Computed values

crystal, symmetry, functional, result, measured
inverse spinel In2MgS4, "Imma, No. 74", "r²SCAN, Reuss's bound at 300 K", compression modulus 72 GPa, -
RhSi, "P21/c, No. 14", PBE0, lattice parameter a 4.571 Å; unit cell dimension b 4.541 Å; c 5.521 Å; lattice parameter β 115.50 °, "a = 4.589, b = 4.573, c = 5.524 Å (powder, on the paper's own axes)"